compound & symmetry & case & observed & method & result \\
\hline
Ta2Se9 & P-1 & - & - & r2SCAN+D3(BJ) & cell parameter a 8.209 Å; unit-cell edge length b 8.326 Å; lattice parameter c 8.438 Å \\
Heusler FeCo2Ge & Fm-3m & - & a = 5.743 Å (powder X-ray diffraction) & r2SCAN meta-GGA & cell parameter a 5.704 Å \\
scheelite-type UGeO$_4$ & - & - & a = 5.08, c = 11.23 Å (scheelite) & DFT (PBEsol) & cell parameter a 5.089 Å; lattice parameter c 11.00 Å; mass density 8.736 g/cc; average distance from each atom to its closest neighbor 1.873 Å; mean separation ⟨d⟩ between germanium and its 4 closest neighbors 1.785 Å \\
orthorhombic MgSiN2 & Pna21 & Lu substituting for Mg, 1 in 8 & - & HSE06 hybrid DFT & cell parameter a 5.319 Å; unit-cell edge length b 6.516 Å; lattice parameter c 4.991 Å; average of the 4 shortest interatomic distances from the doping site 2.245 Å; lattice volume change on a per-atom basis 2.290 % \\
Mg$_3$Cd$_3$S$_4$Te$_2$ & P3m1 & Br$_{\mathrm{Te}}$ center (next to 3 Cd and 1 Mg), 1 in every 8 substituted & - & r2SCAN meta-GGA & cell parameter a 4.242 Å; lattice parameter c 20.98 Å; average of the 4 shortest interatomic distances from the doping site 2.858 Å; lattice volume change on a per-atom basis -0.027 % \\
Nb$_2$CN & P$\bar{6}$m2 & Cl$_{\mathrm{C}}$ center, 1 in every 8 substituted & - & r2SCAN meta-GGA & cell parameter a 3.046 Å; lattice parameter c 11.17 Å; average of the 6 shortest interatomic distances from the doping site 2.402 Å; lattice volume change on a per-atom basis 2.662 % \\
rubidium zinc telluride Rb$_2$ZnTe$_2$ & Ibam & P$_{\mathrm{Te}}$ center, 1 in every 12 substituted & - & HSE06 hybrid DFT & cell parameter a 7.582 Å; unit-cell edge length b 14.62 Å; lattice parameter c 7.041 Å; average of the 2 shortest interatomic distances from the doping site 2.412 Å; lattice volume change on a per-atom basis -1.284 % \\
Ta$_8$Nb$_4$Si$_4$C$_{15}$P & P3m1 & - & - & r2SCAN meta-GGA & cell parameter a 6.606 Å; lattice parameter c 11.44 Å \\
radium indium phosphide RaIn$_2$P$_2$ & P6$_3$/mmc & Ga$_{\mathrm{In}}$ center, 1 in every 12 substituted & - & r2SCAN meta-GGA & cell parameter a 4.207 Å; lattice parameter c 18.74 Å; average of the 4 shortest interatomic distances from the doping site 2.557 Å; lattice volume change on a per-atom basis -1.191 % \\
scandium copper selenide ScCuSe$_2$ & P2/m & Te$_{\mathrm{Se}}$ center (next to 2 Cu and 3 Sc), 1 in every 16 substituted & - & DFT (PBEsol) & cell parameter a 6.283 Å; unit-cell edge length b 3.873 Å; lattice parameter c 6.687 Å; average of the 5 shortest interatomic distances from the doping site 2.727 Å; lattice volume change on a per-atom basis 1.626 % \\
Li$_2$Cu$_2$TeO$_6$ & C2/m & - & - & r2SCAN meta-GGA & cell parameter a 5.686 Å; unit-cell edge length b 8.591 Å; lattice parameter c 5.356 Å \\
VIrCuGa & F-43m & - & - & DFT (PBEsol) & cell parameter a 5.950 Å; mass density 11.87 g/cc; average distance from each atom to its closest neighbor 2.576 Å; shortest interatomic distance d$_{min}$ 2.576 Å \\
ordered Ba$_{0.25}$Sr$_{0.75}$S & Cmmm & - & - & HSE06 hybrid DFT & cell parameter a 8.679 Å; unit-cell edge length b 12.27 Å; lattice parameter c 4.335 Å \\
Hf$_2$SnSe$_4$Te$_2$ & P3m1 & Ta$_{\mathrm{Hf}}$ center (next to 6 Se), 1 in every 8 substituted & - & r2SCAN+D3(BJ) & cell parameter a 3.828 Å; lattice parameter c 19.34 Å; average of the 6 shortest interatomic distances from the doping site 2.636 Å; lattice volume change on a per-atom basis -1.220 % \\
scandium bismuth arsenide Sc$_4$BiAs$_2$ & P2$_1$/m & Sb$_{\mathrm{Bi}}$ center, 1 in every 4 substituted & - & r2SCAN meta-GGA & cell parameter a 3.953 Å; unit-cell edge length b 12.88 Å; lattice parameter c 6.627 Å; average of the 6 shortest interatomic distances from the doping site 3.006 Å; lattice volume change on a per-atom basis -0.504 % \\
strontium lanthanum ruthenium oxide SrLa$_2$RuO$_6$ & R$\bar{3}$ & F$_{\mathrm{O}}$ center, 1 in every 24 substituted & - & HSE06 hybrid DFT & cell parameter a 6.115 Å; lattice parameter c 13.76 Å; mean shortest interatomic distance from the doping site 2.161 Å; lattice volume change on a per-atom basis 0.749 % \\
Nb6MoCr & I4/mmm & - & - & DFT (PBEsol) & cell parameter a 4.505 Å; lattice parameter c 12.93 Å; mass density 8.926 g/cc; average distance from each atom to its closest neighbor 2.747 Å; shortest interatomic distance d$_{min}$ 2.730 Å \\
α-zinc orthovanadate & - & Ge$_{\mathrm{Zn}}$ center (site 1 of 2), 1 in every 6 substituted & - & r2SCAN meta-GGA & cell parameter a 6.111 Å; unit-cell edge length b 11.52 Å; lattice parameter c 8.364 Å; average of the 6 shortest interatomic distances from the doping site 2.176 Å; lattice volume change on a per-atom basis 2.287 % \\
ZrV$_2$O$_7$ (zirconium vanadate) & Pa$\bar{3}$ & Ti$_{\mathrm{V}}$ center, 1 in every 8 substituted & - & r2SCAN meta-GGA & cell parameter a 8.954 Å; average of the 4 shortest interatomic distances from the doping site 1.803 Å; lattice volume change on a per-atom basis 0.903 % \\
Ni$_2$Ge (dinickel germanide) & P6$_3$/mmc & Al$_{\mathrm{Ni}}$ center (14-fold site), 8.33% Al substitution & - & r2SCAN meta-GGA & cell parameter a 4.019 Å; lattice parameter c 5.030 Å; average of the 14 shortest interatomic distances from the doping site 2.630 Å; lattice volume change on a per-atom basis 1.948 % \\
chromium nickel gallium sulfide Cr$_4$NiGaS$_8$ & F$\bar{4}$3m & - & - & DFT (PBEsol) & cell parameter a 9.724 Å \\
BaPb2F5I & P4/nmm & - & - & DFT (PBEsol) & cell parameter a 5.991 Å; lattice parameter c 9.890 Å; mass density 7.239 g/cc; average distance from each atom to its closest neighbor 2.528 Å; shortest interatomic distance d$_{min}$ 2.290 Å \\
BaPdGa intermetallic & - & thin (110)-oriented layer, thickness t ≈ 10 Å (ordered-cell indices) & - & DFT (PBEsol) & cell parameter a 6.817 Å; unit-cell edge length b 9.640 Å; average distance from each atom to its closest neighbor 2.653 Å; distance between the outermost atomic planes 8.801 Å \\
kesterite Cu2ZnGeS4 & I-4 & Cd substituting for Cu (site 1 of 2), 1 in 8 & - & r2SCAN meta-GGA & cell parameter a 5.379 Å; lattice parameter c 10.61 Å; average of the 4 shortest interatomic distances from the doping site 2.505 Å; lattice volume change on a per-atom basis 3.579 % \\
IrB & Cmcm & Cu substituting for Ir, 1 in 16 & - & r2SCAN meta-GGA & cell parameter a 3.962 Å; unit-cell edge length b 5.914 Å; lattice parameter c 3.940 Å; average of the 5 shortest interatomic distances from the doping site 2.175 Å; lattice volume change on a per-atom basis 0.407 % \\
HfPd3Ga2 & P-3m1 & Cu substituting for Pd (next to 7 Ga, 1 Hf and 6 Pd), 1 in 18 & - & r2SCAN meta-GGA & cell parameter a 4.427 Å; lattice parameter c 11.10 Å; average of the 14 shortest interatomic distances from the doping site 2.853 Å; lattice volume change on a per-atom basis -0.155 % \\
RbLaTl2Br6 & R3 & Se substituting for Br (2-fold site), 16.7% Se & - & HSE06 hybrid DFT & cell parameter a 8.041 Å; lattice parameter c 22.36 Å; mean shortest interatomic distance from the doping site 2.789 Å; lattice volume change on a per-atom basis -4.258 % \\
Rb$_2$WClBr$_5$ & I4mm & Se$_{\mathrm{Br}}$ center (site 1 of 2), 1 in every 20 substituted & - & r2SCAN meta-GGA & cell parameter a 7.457 Å; lattice parameter c 10.26 Å; mean shortest interatomic distance from the doping site 2.270 Å; lattice volume change on a per-atom basis 0.184 % \\
AlSCl & P2$_1$/m & Zn$_{\mathrm{Al}}$ center, 1 in every 8 substituted & - & r2SCAN+D3(BJ) & cell parameter a 5.326 Å; unit-cell edge length b 3.656 Å; lattice parameter c 7.370 Å; average of the 4 shortest interatomic distances from the doping site 2.359 Å; lattice volume change on a per-atom basis -0.973 % \\
PbMn2Cl6 & P-31m & - & - & r2SCAN meta-GGA & cell parameter a 6.537 Å; lattice parameter c 6.244 Å; mass density 3.807 g/cc; average distance from each atom to its closest neighbor 2.573 Å; shortest interatomic distance d$_{min}$ 2.530 Å \\
ordered In$_{0.5}$Ga$_{0.5}$As$_{0.5}$Sb$_{0.5}$ & P$\bar{4}$m2 & Pb$_{\mathrm{Ga}}$ center, 25% Pb substitution & - & r2SCAN meta-GGA & cell parameter a 4.414 Å; lattice parameter c 12.39 Å; average of the 4 shortest interatomic distances from the doping site 2.867 Å; lattice volume change on a per-atom basis 5.022 % \\
Mo$_2$Ir$_3$Rh$_3$ intermetallic & P$\bar{6}$m2 & Cu$_{\mathrm{Ir}}$ center, 1 in every 9 substituted & - & r2SCAN meta-GGA & cell parameter a 5.461 Å; lattice parameter c 4.362 Å; average of the 12 shortest interatomic distances from the doping site 2.707 Å; lattice volume change on a per-atom basis -0.546 % \\